Computed values

Q: What does rVV10 give for AlB2-type TiB2 (P6/mmm)?
A: The a is 3.032 angstrom and the lattice parameter c is 3.238 angstrom.
In experiments on TiB2 (P6/mmm), a = 3.028, c = 3.228 Å.

Task: estimate the rev-vdW-DF2 result for half-Heusler GdPdBi.
Answer: a 6.726 angstrom
In experiments on it, a = 6.68 Å (single crystal, XRD on crystal facets).

Task: estimate the r²SCAN result for β-Mg₂Si.
Answer: a 6.341 angstrom
Experiment gives Mg2Si (Fm-3m) a = 6.39 Å (β, cubic, precipitate phase in Al-Mg-Si alloys).

Task: estimate the PBE0 result for cubic LiZnN (F4̄3m, cubic).
Answer: a 4.866 angstrom
Measurements on it find a = 4.877 Å (fluorite type).

Q: What does B3LYP give for fluorite CaF₂?
A: The a is 5.497 angstrom.
In experiments on it, a = 5.468 Å (fluorite).

Task: estimate the revTPSS result for monoclinic LaVO₄ (P2₁/c, monoclinic).
Answer: a 6.706 angstrom, b-axis length 7.292 angstrom, lattice parameter c 8.393 angstrom and unit cell parameter beta 125.56 deg
In the lab, it shows b = 7.276, c = 6.717 Å (monoclinic monazite, 300 K, P21/n setting, powder XRD, on the paper's own axes).

Task: estimate the r²SCAN+D4 result for cubic perovskite LiBaF₃.
Answer: a 3.973 angstrom
Measurements on it find a = 3.996 Å (inverse cubic perovskite, X-ray powder diffraction).

Q: What does LDA give for Ag2MoI4O14 (C2/c)?
A: The a is 11.947 angstrom, the b-axis length is 5.513 angstrom, the lattice parameter c is 17.049 angstrom and the unit cell parameter beta is 98.70 deg.

Q: What does r²SCAN+rVV10 give for RbInS2 (C2/c)?
A: The a is 11.079 angstrom, the b-axis length is 11.079 angstrom, the lattice parameter c is 15.595 angstrom and the unit cell parameter beta is 100.26 deg.
In experiments on it, a = 11.065, b = 11.064, c = 15.58 Å (single crystal, 153 K, single-crystal X-ray diffraction, on the paper's own axes).

Q: What does B3LYP give for orthorhombic SiSe2 (Ibam) (remark: it relaxed far from the starting structure)?
A: The a is 10.266 angstrom, the b-axis length is 17.282 angstrom and the lattice parameter c is 5.999 angstrom.
In the lab, it shows a = 6.003 Å (quoted from Pearson's Handbook, on the paper's own axes).

Task: estimate the r²SCAN+rVV10 result for orthorhombic Bi₂I₄O₁₃ (P2₁2₁2₁, orthorhombic).
Answer: a 5.649 angstrom, b-axis length 12.315 angstrom and lattice parameter c 16.805 angstrom
Experiment gives it a = 5.683, b = 12.394, c = 16.849 Å (163 K, diffraction, on the paper's own axes).

Task: estimate the PBE result for CsPbI2Br (Pnma).
Answer: a 9.113 angstrom, b-axis length 11.841 angstrom and lattice parameter c 8.771 angstrom

Task: estimate the optB88-vdW result for pyrochlore KOs₂O₆.
Answer: a 10.161 angstrom
In the lab, it shows a = 10.09 Å (beta-pyrochlore).

Q: What does LAK give for monoclinic NiP₂ (C2/c, monoclinic)?
A: The a is 6.682 angstrom, the b-axis length is 5.618 angstrom, the lattice parameter c is 5.660 angstrom and the unit cell parameter beta is 119.15 deg.
In experiments on it, a = 6.374, b = 5.616, c = 5.629 Å (single crystal, 100 K, single-crystal X-ray diffraction, on the paper's own axes).

Task: estimate the HSE06+D3 result for alpha-YAl₃.
Answer: a 6.113 angstrom and lattice parameter c 4.588 angstrom
Experiment gives YAl3 (P63/mmc) a = 6.299, c = 4.584 Å (hexagonal, low-temperature).

Q: What does PBE give for cubic Laves phase HoRh₂?
A: The a is 7.520 angstrom.
Experiment gives it a = 7.426 Å (C15 Cu2Mg type).

Q: What does vdW-DF3-opt2 give for L21 Ni₂ZrAl?
A: The a is 6.090 angstrom.
In the lab, it shows a = 6.12 Å.

Task: estimate the rev-vdW-DF2 result for GdAlO3 perovskite (Pnma).
Answer: a 5.333 angstrom, b-axis length 7.468 angstrom and lattice parameter c 5.260 angstrom
As measured, GdAlO3 (Pnma) has a = 5.29, b = 7.44, c = 5.25 Å (powder XRD, on the paper's own axes).

Task: estimate the vdW-DF2 result for chalcopyrite CuGaTe₂.
Answer: a 6.309 angstrom and lattice parameter c 12.610 angstrom
Experimentally, CuGaTe2 (I-42d) has a = 6.013, c = 11.92 Å (chalcopyrite).

Task: estimate the HSEsol result for MoPt2-type VPt2 (Immm).
Answer: a 2.710 angstrom, b-axis length 3.802 angstrom and lattice parameter c 8.258 angstrom
As measured, it has a = 2.73, b = 3.8, c = 8.323 Å (diffraction, on the paper's own axes).

Q: What does PBE+D3 give for cubic Co₂VGa (Fm3̄m, cubic)?
A: The a is 5.697 angstrom.
In the lab, it shows a = 5.779 Å.

Task: estimate the r²SCAN result for HfMo2 (Fd-3m).
Answer: a 7.543 angstrom
Experimentally, it has a = 7.56 Å (C15 Cu2Mg type).

Q: What does PBE+D3 give for orthorhombic Tl₂Cu₂SnS₄ (Ibam, orthorhombic) (remark: D3 may have made this false)?
A: The a is 5.320 angstrom, the b-axis length is 11.609 angstrom and the lattice parameter c is 13.784 angstrom.
As measured, it has a = 5.379, b = 11.268, c = 13.413 Å (175 K, diffraction, on the paper's own axes).

Task: estimate the HSE06 result for bowieite (Rh₂S₃).
Answer: a 8.441 angstrom, b-axis length 5.969 angstrom and lattice parameter c 6.132 angstrom
As measured, Rh2S3 (Pbcn) has a = 8.462, b = 5.985, c = 6.138 Å (diffraction, on the paper's own axes).